Calculated properties

PBEsol gives Sn5Si3 in P-43m a longitudinal speed of sound in a polycrystal of 4.451 km/s, a transverse speed of sound in a polycrystal of 2.539 km/s and an elastic Debye temperature of 274.1 K. PBEsol gives γ-AlTi a resistivity at 300 K of 19.7 μΩ cm. When AlTi (phase not stated) is measured, the resistivity is 48.5 μΩ cm (fused sample). PW91 gives HfN3Zr2 in No. 139 an energy of formation of -2.03 eV per atom. PBE+D3 predicts that MgO (remark: doubtful) has a volume of 9.3 Å³ per atom. In the lab, it shows a volume of 9.34 Å³/atom (diffraction). PBEsol gives BrO3Rb in No. 160 (ε_biax = +1% in the (0001) plane) (remark: without LO-TO splitting) a top optical phonon of 772 cm⁻¹. PET-OMat-S (machine-learned potential) gives AgBiTe2 in No. 166 a volume of 29.9 Å³ per atom. Measurements on AgBiTe2 (P-3m1) find a volume of 29.89 Å³/atom (diffraction). PBEsol predicts that CuRu in No. 187 (remark: without LO-TO splitting) has a top optical phonon of 263 cm⁻¹. PBE0 predicts that diamond (C) has a computed smallest direct gap of 7.766 eV. Experimentally, it has a smallest direct gap of 7.3 eV (diamond, Γ25'v to Γ15c).